With r²SCAN+U, we obtain for KPtCrF6 (F-43m) a mass density of 4.80 g/cm3 and a decomposition energy (negative if stable) of 223 meV per atom.
Calculations on MgInF3 (Pm-3m) with DFT-r2SCAN yield a ΔHf of -2.96 eV atom⁻¹.
With r²SCANh, we obtain for K2AgF6 (C2/m) a ΔHf of -1.99 eV atom⁻¹.
Calculations on BaHfN2 (P4/nmm) with DFT-HSE06 yield a theoretical direct gap Eg^dir of 2.36 eV, a mass density of 7.99 g/cm3 and a decomposition energy (negative if stable) of -114 meV per atom. Experimentally, it has a smallest direct gap of 2.18 eV (298 K, diffuse reflectance).
With DFT-r2SCAN, we obtain for LiMg2AgC6 (Cm) a ΔHf of 0.35 eV atom⁻¹.
With DFT-r2SCAN, we obtain for Ba3PBr3 (Pmmm) a theoretical direct gap Eg^dir of 1.51 eV.
Calculations on TlBiF6 (R-3m) with DFT-HSE06 yield an atomic volume of 19.0 A^3/atom.
Calculations on Ag2ReI6 (R-3) with r²SCAN+rVV10 yield a mass density of 6.47 g/cm3, a decomposition energy (negative if stable) of 12 meV per atom and an atomization energy per atom of 2.70 eV atom⁻¹.
With DFT-PBE, we obtain for PON (R32) a magnetic moment of 0.00 μ_B/atom.
With DFT-r2SCAN, we obtain for LaVO4 (I41/a) (without spin polarization) a theoretical direct gap Eg^dir of 3.60 eV.
Calculations on NiPtRh2O6 (R3) with r²SCAN+U yield a ΔHf of -0.94 eV atom⁻¹.
Calculations on Ta4Os2Ge3 (Ima2) with DFT-r2SCAN yield a ΔHf of -0.33 eV atom⁻¹.
With r²SCAN+rVV10, we obtain for K3SnSb3 (Cm) a magnetic moment of 0.00 μ_B/atom.
Calculations on Sr2CuPdO4 (P21/m) with DFT-r2SCAN yield a theoretical direct gap Eg^dir of 0.91 eV.
Calculations on CsMn2SbS (I4mm) with DFT-r2SCAN yield a ΔHf of -0.83 eV atom⁻¹.
With r²SCAN+rVV10, we obtain for Cs2Pd3Se4 (Fmmm) a ΔHf of -0.86 eV atom⁻¹.
Calculations on V2O5 (Cm) (no spin) with DFT-r2SCAN yield a mass density of 3.04 g/cm3 and an atomization energy per atom of 5.73 eV atom⁻¹. As measured, V2O5 (Pmmn) has a density of 3.357 g/cm³ and a cohesive energy of 5.68 eV per atom (atomization enthalpy at 298 K, from measured heats, thermochemical cycle).
Calculations on Hf2Co (Fddd) (without spin polarization) with DFT-PBE yield a shear modulus of elasticity of 15 GPa and an elastic modulus (E) of 43 GPa.
With DFT-r2SCAN, we obtain for Ti2Cu5In (P4/mmm) a ΔHf of -0.12 eV atom⁻¹.
Calculations on LiAgGeO3 (P21) with DFT-PBE yield a ΔHf of -1.38 eV atom⁻¹.
With DFT-HSE06, we obtain for KBH3 (R-3m) a theoretical Eg of 5.31 eV.
With DFT-PBE, we obtain for MnCo4Al3 (Im-3m) a ΔHf of -0.46 eV atom⁻¹.
Calculations on Pt3Cu3Al2 (Pn-3m) with DFT-PBE yield a ΔHf of -0.54 eV atom⁻¹.
With DFT-r2SCAN, we obtain for Tl2CuNiF6 (P4/mmm) (remark: the magnetic order is undecided) a magnetic moment of 0.00 μ_B/atom.